[PET-MAD-S 1.6 (machine-learned potential)] Ba₂GaVO₆ (Fm3̄m): volume per atom = 12.3 Å^3/atom
[r2SCAN] LaYCu2O4 (P-3m1): volume per atom = 16.7 Å^3/atom
[PBEsol] BaPt₂Cd₂ (I4/mmm), at 3 GPa: volume per atom = 22.2 Å^3/atom
[r2SCAN] ordered In₀.₂₅Ga₀.₇₅P₀.₂₅Sb₀.₇₅ (Pmm2): volume per atom = 28.0 Å^3/atom
[LDA] ZnHOF (R3m), started as R3m: volume per atom = 9.6 Å^3/atom [experimental value: ZnHOF (Pnma): volume 9.38 Å³/atom (diffraction)]
[PBEsol] ordered MgMnSi₀.₇₅Ge₀.₂₅ (I4mm), +0.5% uniaxial strain along [110] (remark: not the ground state): volume per atom = 15.3 Å^3/atom
[revTPSS] BaLuPd₂P₂ (P3̄m1): volume per atom = 19.8 Å^3/atom
[HSE06] Heusler TaRu2Al (Fm-3m): volume per atom = 14.4 Å^3/atom
[HSE06] ScRu₃B₂ (P6/mmm): volume per atom = 12.4 Å^3/atom
[PBEsol] ordered Sn₀.₂₅Ge₀.₇₅Se₂ (P4̄): volume per atom = 27.8 Å^3/atom
[PBEsol] PdGaSn (F4̄3m): volume per atom = 19.7 Å^3/atom
[HSE06] Ba₂PdCuP₂ (Amm2): volume per atom = 23.9 Å^3/atom